DFT (PBEsol) run on SrPbFeTaO₆ (F4̄3m) (remark: not the ground state) finished: ΔH_f = -2.2 eV atom⁻¹
CHGNet 0.3.0+D3(BJ) (machine-learned potential) run on KSc₂FeO₆ (potassium scandium iron oxide) (R3̄) (remark: without LO-TO splitting) finished: highest Γ-point phonon frequency = 728 cm⁻¹
r2SCAN meta-GGA run on intermetallic MgHfCoGa (F4̄3m), in the unit cell of MgHfRhGa (remark: without LO-TO splitting) finished: highest Γ-point phonon frequency = 269 cm⁻¹
DFT (PBEsol) run on Cd₂HgSSe₂ (P3m1) finished: ΔH_f = -0.5 eV atom⁻¹
TPSS run on Mg3BN3 (P4/mmm), +1.5% biaxial strain in the (001) plane finished: strain-induced change in total energy = 3.835 meV per atom, average of the two in-plane principal stresses (tension taken as positive) = 3.787 GPa
SCAN run on hexagonal CdTe, [0001] axis strained uniaxially by +0.5% finished: strain-induced change in total energy = 0.159 meV per atom, stress along the uniaxial loading direction (positive for tension) = 0.323 GPa
r2SCAN+D3(BJ) run on PtPdTe₃S (Cm) finished: cell volume per atom = 23 Å³ per atom
DFT (PBEsol) run on RbAgBr₂ (rubidium silver bromide) (R3̄m) (remark: without LO-TO splitting) finished: highest Γ-point phonon frequency = 120 cm⁻¹
HSE06 hybrid DFT run on chalcopyrite ZnGeP₂ finished: cell volume per atom = 20 Å³ per atom; vs experiment: volume 20.05 Å³/atom (diffraction)
AM05 run on La₂Cu₂SbP (P6̄m2), in the unit cell of La₂Pt₂SbP finished: electronic DOS in a window of about ±0.2 eV centered on the Fermi energy = 0.891 states/eV per atom
DFT (PBEsol) run on Mg₅S₃Se₂ (Cm), +1.2% biaxial strain parallel to (001) finished: static dielectric constant = 7
vdW-DF2 run on SiBr₄ (I4̄2m), at 1 GPa finished: lowest zone-centre optic mode frequency (negative when imaginary) = 50.27 cm⁻¹
r2SCAN meta-GGA run on In₃Ga₃AlAs₇ (indium gallium aluminum arsenide) (R3m) (remark: doubtful: the gap is so narrow that the bands may be inverted) finished: conduction-band effective mass = 0.03 m_0
DD-PBE0 run on ReO3-type WO₃, (111) biaxial strain, ε_∥ = +3.6%, ε_⊥ = 0 finished: calculated energy gap = 1.3 eV; vs experiment: unstrained WO3 (P21/c): band gap 2.7 eV
HSE06 hybrid DFT run on BaMg₄Ge₂Si (P4/mmm) finished: electronic DOS in a window of about ±0.2 eV centered on the Fermi energy = 0.098 states/eV per atom
DFT (PBEsol) run on ZnCo₃N (zinc cobalt nitride) (Pm3̄m) (remark: doubtful: the cell and its end members may not have kept one structure) finished: mixing enthalpy with respect to Pm3̄m Co₄N and Pm3̄m Zn₄N = -290.9 meV per atom